Calculated properties

Compound; Space group; Method; Remark; Result; measured
Sn2SO4F2; C2/c, monoclinic; HSE06 hybrid DFT; -; calculated direct gap Eg^dir 4.85 eV; -
WO3; P6mm; HSE06 hybrid DFT; -; calculated direct gap Eg^dir 4.19 eV; WO3 (P21/c): smallest direct gap 3.5 eV (direct optical gap, photoelectrochemical)
MgLi2Cl4; Imma, orthorhombic; r2SCAN meta-GGA; -; calculated direct gap Eg^dir 6.27 eV; -
orthorhombic silicon(IV) selenide; -; HSE06 hybrid DFT; -; calculated direct gap Eg^dir 2.86 eV; -
MnH3AsO6; P63, hexagonal; r2SCAN meta-GGA; -; calculated direct gap Eg^dir 2.54 eV; -
Ti4La4SrO15; P3c1, trigonal; r2SCAN meta-GGA; -; calculated direct gap Eg^dir 3.48 eV; Ti4La4SrO15 (P-3c1): band gap 3.82 eV (powder, diffuse reflectance onset)
VNa3O3S; R3c, rhombohedral; HSE06 hybrid DFT; -; calculated direct gap Eg^dir 4.36 eV; -
PdKRbTe2; Imm2, orthorhombic; HSE06 hybrid DFT; -; calculated direct gap Eg^dir 2.00 eV; -
KH4ClF4; C2, monoclinic; HSE06 hybrid DFT; -; calculated direct gap Eg^dir 7.81 eV; -
Zn4SeS3; P-43m, cubic; HSE06 hybrid DFT; -; calculated direct gap Eg^dir 3.03 eV; -
NbSeBr3; P63/m, hexagonal; HSE06 hybrid DFT; -; calculated direct gap Eg^dir 1.53 eV; -
AsTeIO7; Pc, monoclinic; r2SCAN+D4; -; calculated direct gap Eg^dir 3.40 eV; -
CsScTe2; R-3m; r2SCAN+rVV10; -; calculated direct gap Eg^dir 1.65 eV; -
ZnCs2SiTe4; C2, monoclinic; HSE06 hybrid DFT; -; calculated direct gap Eg^dir 2.52 eV; -
disilver sulfate; Ccce, orthorhombic; HSE06 hybrid DFT; -; calculated direct gap Eg^dir 3.26 eV; -
scandium oxide bromide; P4/nmm, tetragonal; HSE06 hybrid DFT; -; calculated direct gap Eg^dir 5.21 eV; -
Mg8H15F; Cm, monoclinic; HSE06 hybrid DFT; -; calculated direct gap Eg^dir 5.67 eV; -
AlCaSiH; P3m1, trigonal; HSE06 hybrid DFT; -; calculated direct gap Eg^dir 1.69 eV; -
Al2Zn3Te6; R3, rhombohedral; HSE06 hybrid DFT; -; calculated direct gap Eg^dir 2.53 eV; -
Ta2O3BrCl3; Cm; HSE06 hybrid DFT; -; calculated direct gap Eg^dir 3.56 eV; -
tungsten dioxydifluoride; Fmm2, orthorhombic; HSE06 hybrid DFT; -; calculated direct gap Eg^dir 5.45 eV; -
Al3LaP4; Ama2, orthorhombic; HSE06 hybrid DFT; -; calculated direct gap Eg^dir 0.93 eV; -
Sb2SiS4F4; C2, monoclinic; HSE06 hybrid DFT; -; calculated direct gap Eg^dir 2.85 eV; -
BaZnSbF; P4/nmm; HSE06 hybrid DFT; -; "calculated direct gap Eg^dir 0.18 eV; theoretical density 5.84 g/cm3; energy above the lowest-energy combination of other phases -14 meV atom⁻¹"; -
LiH2AsO4; Fdd2; r2SCAN+rVV10; -; calculated direct gap Eg^dir 4.78 eV; -
ErOBr; P4/nmm, tetragonal; r2SCAN+rVV10; 4f levels left out; calculated direct gap Eg^dir 4.85 eV; -
Cu2Th2CaP4; R-3m, rhombohedral; r2SCAN meta-GGA; -; calculated direct gap Eg^dir 0.68 eV; -
niobium oxide phosphate; P42/mbc, tetragonal; r2SCAN meta-GGA; -; calculated direct gap Eg^dir 4.00 eV; -
In3Se3Cl; P3m1, trigonal; HSE06+D3; -; "calculated direct gap Eg^dir 1.45 eV; theoretical density 5.40 g/cm3; energy above the lowest-energy combination of other phases 73 meV atom⁻¹"; -
beta-GaS; P63/mmc; HSE06 hybrid DFT; -; calculated direct gap Eg^dir 2.76 eV; smallest direct gap 2.92 eV (modulated reflectance at room temperature)
RbCaBr3; Pm-3m; HSE06 hybrid DFT; -; calculated direct gap Eg^dir 5.63 eV; -
AlCsGeS4; I-4, tetragonal; HSE06 hybrid DFT; -; calculated direct gap Eg^dir 4.37 eV; -